Simulation summary

DFT-PBEsol run on Sr2SnSe5 in P2_12_12 finished: formation energy = -1.2 eV per atom
DFT-r2SCAN run on scheelite-type SrMoO4 in I4_1/a (remark: the highest polar mode's) finished: TO phonon at Γ = 813 cm⁻¹
vdW-DF2 run on Sc5Sn3 in P6_3/mcm finished: formation energy = -0.5 eV per atom
AM05 run on CaB4O7 in P2_1/c finished: volume = 10 Å³ per atom
PBE+D3 run on L10 FePt in P4/mmm finished: formation energy = -0.2 eV per atom; vs experimental value: formation enthalpy -45.9 kJ/mol (give or take 0.02)
DFT-HSE06 run on Sr2SnS3F2 in Pnma finished: lattice constant a = 5.961 Å, lattice constant b = 18.965 Å, lattice constant c = 6.006 Å; vs experimental value: a = 5.936, b = 18.842, c = 5.949 Å (diffraction, on the paper's own axes)
DFT-PBEsol run on chalcopyrite CuFeS2 finished: lattice constant a = 5.160 Å, lattice constant c = 10.162 Å; vs experimental value: a = 5.281, c = 10.401 Å (chalcopyrite)
PBE0 run on CaBi2 in Cmcm finished: lattice constant a = 4.768 Å, lattice constant b = 17.180 Å, lattice constant c = 4.536 Å; vs experimental value: a = 4.696, b = 17.081, c = 4.611 Å (orthorhombic ZrSi2 type, 300 K, powder XRD, on the paper's own axes)
revPBE+D3 run on monoclinic CrCl3 (remark: D3 may have made this false; in its own antiferromagnetic order) finished: magnetic moment = 0.0 μB per atom; vs experimental value: CrCl3 (rhombohedral low-temperature phase, R-3): saturation moment per atom 0.75 μB (in a saturating field, 2 K, magnetization)
G0W0@HSE06 run on ScSI in Pmmn, on the r2SCAN+rVV10 structure finished: theoretical band gap = 3.5 eV
r²SCANh run on demicheleite-(Br) (BiSBr) finished: lattice constant a = 8.345 Å, lattice constant b = 4.074 Å, lattice constant c = 10.157 Å; vs experimental value: a = 8.155, b = 4.064, c = 9.86 Å (powder X-ray diffraction, on the paper's own axes)
PBE+D3 run on NaCl-type SrS finished: electronic permittivity = 4.70; vs experimental value: electronic permittivity 4.4 (rock-salt)
vdW-DF3-opt2 run on scheelite-type BaWO4 in I41/a finished: isotropic shear modulus = 26.3 GPa, isotropic Young's modulus = 69.4 GPa, isotropic Poisson's ratio = 0.318, elastic constant C11 = 99.4 GPa, elastic constant C12 = 58.9 GPa, elastic constant C13 = 44.4 GPa
DFT (LDA) run on rock-salt DyAs (remark: 4f levels left out) finished: theoretical band gap = 0.0 eV
vdW-DF-cx run on BaLa2In2S7 in Pbam finished: volume = 24 Å³ per atom
optB88-vdW run on UAl3 in Pm-3m finished: lattice constant a = 4.288 Å; vs experimental value: a = 4.266 Å (AuCu3 type, made by interdiffusion of Al into U)
PBE0 run on EuVO4 in I4_1/amd finished: theoretical band gap = 4.2 eV
BEEF-vdW run on ZnBr2 in I4_1/acd finished: formation energy = -0.9 eV per atom; vs experimental value: formation enthalpy -328 kJ/mol (298 K)
vdW-DF2 run on BaSn5 in P6/mmm finished: lattice constant a = 5.691 Å, lattice constant c = 7.454 Å; vs experimental value: a = 5.37, c = 7.097 Å (hexagonal, single crystal, 300 K, single-crystal X-ray diffraction)
RPA run on L12 Fe3Pt, geometry: r2SCAN finished: cohesive energy = 4.80 eV per atom
PBE0 run on PtS in P42/mmc finished: volume = 19 Å³ per atom; vs experimental value: volume 18.36 Å³/atom (diffraction)
PBE+U run on Y3Fe5O12 in Ia-3d finished: static dielectric constant = 20; vs experimental value: static permittivity 15 (garnet, ceramic)
AM05 run on CaCu5-type LaNi5 in P6/mmm finished: spin moment of Ni = 0.32 μB
vdW-DF2 run on α-Na2IrO3 finished: lattice constant a = 5.621 Å, lattice constant b = 9.700 Å, lattice constant c = 5.671 Å, cell angle β = 109.68 degrees; vs experimental value: a = 5.427, b = 9.395, c = 5.614 Å (monoclinic honeycomb, single crystal, x-ray diffraction, on the paper's own axes)